First-principles data

DFT-PBEsol predicts that NbRuPtCu [P4mm] has a cell volume per atom of 14 A^3/atom.
MACE-MPA-0 (machine-learned potential) gives ordered In0.5Ga0.5N [P3m1, no. 156] (-1.2% biaxial strain parallel to (0001)) a cell volume per atom of 14 A^3/atom.
DFT-PBE predicts that ZnO [F-43m] has a cell volume per atom of 12 A^3/atom. In experiments on ZnO (P63mc), the volume is 11.80 Å³/atom (diffraction).
DFT (LDA) predicts that Pt [Fm-3m, no. 225] (+4.5% axial strain in the [110] direction) has a cell volume per atom of 15 A^3/atom. As measured, unstrained Pt (Fm-3m) has a volume of 15.09 Å³/atom (diffraction).